DFT results

hexagonal ZrO, -0.8% uniaxial strain along [1-100] by r2SCAN meta-GGA -> volume 12.8 Å3/atom; vs measured: unstrained ZrO (Fm-3m): volume = 12.33 Å³/atom (diffraction)
HfZr3Se6Te2 (P3m1), -1.5% biaxial strain in the (0001) plane by HSEsol -> electronic density of states near the Fermi level (within about 0.4 eV) 0.151 states/eV per atom
LuAlBr4Cl2 (C2, monoclinic) by rVV10 -> calculated bandgap 3.40 eV
CuPt-ordered Ga2AsSb (R3m) by DFT-LDA -> heat of formation -0.19 eV atom⁻¹
HfO2 (P42/nmc), +1.2% biaxial strain in the (100) plane by HSE06 hybrid DFT -> volume 11.0 Å3/atom; vs measured: unstrained HfO2 (P21/c): volume = 11.53 Å³/atom (diffraction)
TiCoSi (P4/nmm) by HSE06 hybrid DFT -> lowest q = 0 optical phonon frequency ν_opt (minus sign if imaginary) 177.0 1/cm
ordered ZnI0.5Br1.5 (P-4m2, tetragonal) by AM05 -> electronic density of states near the Fermi level (within about 0.2 eV) 0.193 states/eV per atom
ordered Mg0.5Zn0.5Se (R3m, rhombohedral) by GAM (remark: without LO-TO splitting) -> highest-frequency Γ mode without LO–TO splitting 273 1/cm
α-CuGaO2, -0.5% biaxial strain in the (10-10) plane by PET-OMat-S+D3(BJ) (machine-learned potential) -> E(ε) − E(0) 0.666 meV/atom, average of the two in-plane principal stresses (tension taken as positive) -1.928 GPa
ordered InAs0.2Sb0.8 (I-4m2, tetragonal) by r2SCAN meta-GGA -> volume 33.8 Å3/atom
ZrTe2 (R-3m) by r2SCAN+D3(BJ) -> length of lattice vector a 3.986 Å, unit cell dimension c 20.91 Å, D_calc 5.999 g/cc, average nearest-neighbour interatomic distance 2.904 Å, shortest Te–neighbor distance in the first coordination shell 2.904 Å, distance from tellurium to the furthest atom in its first coordination sphere 2.904 Å; vs measured: ZrTe2 (P-3m1): density = 6.38 g/cm³
Hf3Cu (P4/mmm, tetragonal) by DFT (PBEsol) -> B0 124 GPa
KYS2 (P-3m1) by r2SCAN meta-GGA -> D_calc 3.035 g/cc, average nearest-neighbour interatomic distance 2.883 Å, length of lattice vector a 4.008 Å, unit cell dimension c 7.555 Å, mean Y-site bond distance (CN = 6) 2.766 Å
BaAuAs (P-6m2, hexagonal) by r2SCAN meta-GGA -> volume 27.6 Å3/atom
BaSrLaHfO6 (Cm, monoclinic) by OFR2 (remark: doubtful: the cell and its end members may not have kept one structure) -> excess enthalpy over a mechanical mixture of C2/m Ba2LaHfO6 and C2/m Sr2LaHfO6 3.722 meV/atom
SrAg2O2 (P-3m1, trigonal) by WC -> electronic density of states near the Fermi level (within about 0.2 eV) 0.500 states/eV per atom
Zr2InN (R3m) by HSE06 hybrid DFT (remark: without LO-TO splitting) -> highest-frequency Γ mode without LO–TO splitting 520 1/cm
ordered Cd0.25Zn0.75Se0.25Te0.75 (R3m, rhombohedral), at 4 GPa by HSE06 hybrid DFT -> calculated smallest valence-to-conduction band gap at the same k-point 2.058 eV
SbSe5 (P2/m, monoclinic) by r2SCAN+SOC -> volume 25.5 Å3/atom
In2BiSbS2 (Cm, monoclinic), -3% uniaxial strain along [010], other dimensions held by vdW-DF3-opt1 -> E(ε) − E(0) 6.135 meV/atom, axial stress under uniaxial loading (tensile positive) -2.240 GPa
Cd4MgS4Se (R3m), +2.4% biaxial strain in the (11-20) plane, other dimensions held by r2SCAN+D3(BJ) -> E(ε) − E(0) 11.70 meV/atom, average of the two in-plane principal stresses (tension taken as positive) 2.969 GPa
Ba2CaSiO5 (P-42m, tetragonal) by r2SCAN+D4 -> mean electronic dielectric constant ε∞ 3.308, direction-averaged n(0) 1.819, birefringence (ne − no) -0.005
Mg3Zn4O7 (R3m, rhombohedral), +2% biaxial strain in the (0001) plane by HISS -> calculated smallest valence-to-conduction band gap at the same k-point 3.844 eV
Ge2Si (Imm2, orthorhombic), -3% uniaxial strain along [001] by DFT (PBEsol) -> distance from germanium to the furthest atom in its first coordination sphere 2.445 Å, average lateral strain 0.886 %
Ca2LuWO6 (C2/m), on the lattice of Sr2LuWO6 by r2SCAN meta-GGA -> average nearest-neighbour interatomic distance 2.103 Å, mean Ca-site bond distance (CN = 5) 2.475 Å
ZrSn2O6 (P-31m, trigonal) by Hartree-Fock -> calculated smallest valence-to-conduction band gap at the same k-point 13.98 eV
CaGeAs2 (I-42d, tetragonal) by OFR2 -> orientationally averaged effective hole mass (harmonic average) 0.252 m_0
ordered Cs0.5Rb0.5I0.75Br0.25 (Cm, monoclinic) by r2SCAN meta-GGA -> average distance d_avg from Br to the 6 nearest atoms 3.648 Å, average distance d_avg from I to the 6 nearest atoms 3.778 Å
MnCu2SnTe3Se (Cm, monoclinic) by DFT (PBEsol) -> volume 26.7 Å3/atom
BaAuSn3 (I4mm, tetragonal) by SevenNet-l3i5 (machine-learned potential) -> volume 29.5 Å3/atom; vs measured: volume = 27.75 Å³/atom (293 K, diffraction)
CaCd2P2 (P-3m1, trigonal) by DFT (PBEsol) -> calculated bandgap 0.85 eV; vs measured: band gap = 1.58 eV (powder, photoluminescence)
Ga4P3As (Pmm2) by HSE06 hybrid DFT -> volume 20.9 Å3/atom